First-principles data

## Al6Se5S, 2D sheet, +2% biaxial strain in its plane
DFT (LDA) results
VBM depth below vacuum: 5.9 eV

## AuYTe2 [P3m1]
PET-OMat-S (machine-learned potential) results
remark: doubtful: it relaxed to a cell whose proportions differ from the given one's by over 8%
ΔEf: -0.8 eV/atom

## BaSr2Hf3O9 [P4/mmm]
DFT (PBEsol) results
ΔEf: -3.5 eV/atom

## BaZrTe3 [P63/mmc]
PET-OMat-S (machine-learned potential) results
lowest optical-branch frequency at the BZ center (negative for an imaginary mode): -52.69 1/cm

## ordered Hf0.75Ti0.25C [Pmmm], +2% biaxial strain in the (001) plane
DFT (PBEsol) results
mean density of states in a window of roughly ±0.2 eV centred on EF: 0.150 states/eV per atom
strain energy per atom: 15.85 meV atom⁻¹
mean in-plane normal stress in the tension-positive convention: 10.55 GPa

## SrLaGaO4 [I4mm]
DFT (PBE) results
computed Eg^dir: 3.580 eV

## calomel (HgCl), +2% biaxial strain in the (100) plane
LDA (VWN) results
me*: 0.74 m_0

## RuNiAl4 [R-3m], +3% biaxial strain in the (10-10) plane
DFT (PBEsol) results
atomic volume: 16 Å³ per atom

## ScMoGa2 [Pmm2], -1% biaxial strain in the (001) plane
DFT (PBE) results
atomic volume: 17 Å³ per atom

## InSb3Se6 [R3m]
DFT (r2SCAN) results
remark: doubtful: the gap is so narrow that the bands may be inverted
me*: 0.17 m_0

## ScF3 [R-3c], on the lattice of InF3
hybrid DFT (HSE06) results
computed band gap Eg: 8.7 eV

## RhCo2Ni [Pmm2]
DFT (PBEsol) results
net magnetic moment μ: 1.2 μB/atom

## bcc Mo
DFT (PBEsol) results
C44: 110.0 GPa
experiment: C44 109 GPa (bcc, single crystal, 300 K)

## LuInSn [Imma]
PET-OMAD-S (machine-learned potential) results
Hill shear modulus: 19.81 GPa
Young's modulus (Voigt–Reuss–Hill average): 54.02 GPa

## ordered SnS0.25Se0.5Te0.25 [Pmm2], -2% biaxial strain in the (001) plane
PET-MAD-S 1.6 (machine-learned potential) results
atomic volume: 28 Å³ per atom

## Cd2AsBr [P-6m2]
rev-vdW-DF2 results
mean density of states in a window of roughly ±0.2 eV centred on EF: 0.258 states/eV per atom
average electron speed at the Fermi level: 4.340 10⁵ m/s

## ordered Sn0.25Si0.25Ge0.5 [P-4m2]
DFT (PBEsol) results
VRH Poisson's ratio: 0.240
estimated Vickers hardness (empirical correlation): 6.057 GPa
polycrystalline longitudinal sound velocity: 4.881 km s⁻¹
S-wave velocity of the polycrystalline material: 2.854 km s⁻¹
elastic-constant Debye temperature TD: 323.9 K

## MnPS3 [C2/m], +2.25% uniaxial strain along [010], other dimensions held
r²SCAN+rVV10 results
computed Eg^dir: 2.045 eV
experiment: unstrained MnPS3 (monoclinic, C2/m): band gap 3.0 eV

## Sr2CaTi3O9 [Cmmm], -1% uniaxial strain along [010]
rigid-ion Morse (force field) results
strain energy per atom: 0.988 meV atom⁻¹
uniaxial stress (+ tensile, − compressive): -2.691 GPa

## Cu2CdSnO4 [P312], +3% biaxial strain in the (10-10) plane
MACE-MPA-0 (machine-learned potential) results
atomic volume: 15 Å³ per atom

## Na5PF2 [P4/mmm]
r²SCAN+D3(BJ) results
atomic volume: 20 Å³ per atom

## TiSnTaSe6, 2D sheet
optB88-vdW results
remark: doubtful
work function: 5.7 eV

## CoNi4Si10 [I4/m]
GFN1-xTB (tight binding) results
remark: doubtful: it relaxed to a cell whose proportions differ from the given one's by over 8%; without LO-TO splitting
ω_max(Γ): 340 1/cm

## CSi5 [P3m1]
GFN1-xTB (tight binding) results
C44: 45.29 GPa

## AlIn5As6 [Cm], -1% uniaxial strain along [010]
DFT (PBEsol) results
a-axis lattice constant: 7.388 Å
b lattice parameter: 12.62 Å
unit cell dimension c: 7.388 Å
theoretical density: 5.381 g cm⁻³
mean NN distance: 2.554 Å
shortest In nearest-neighbour distance: 2.606 Å

## HfVGa4 [Pmmm]
DFT (LDA) results
net magnetic moment μ: 0.1 μB/atom

## Ga2PAs [P-4m2]
DFT (PBE) results
remark: doubtful
relative permittivity εr (electronic contribution, averaged over directions): 12.80
static refractive index n(0) averaged over directions: 3.578

## CdZnO2 [P3m1], -0.75% biaxial strain in the (10-10) plane
DFT (PBEsol) results
strain energy per atom: 0.765 meV atom⁻¹
mean in-plane normal stress in the tension-positive convention: -1.025 GPa

## inverse perovskite Ti3AlN
PBEsol+U results
atomic volume: 14 Å³ per atom

## Ta3VS10 [Pmm2], at 3 GPa
DFT (PBE) results
d_max from Ta to its first coordination shell: 2.627 Å
ΔV/V: -3.362 %

## CuInS2 [Pmn21]
PET-MAD-S 1.6 (machine-learned potential) results
ΔEf: -0.6 eV/atom
experiment: CuInS2 (I-42d): formation enthalpy -221.7 kJ/mol

## rock-salt ZnTe [Fm-3m], on the lattice of MnTe
DFT (PBEsol) results
mean density of states in a window of roughly ±0.2 eV centred on EF: 0.479 states/eV per atom
average electron speed at the Fermi level: 6.858 10⁵ m/s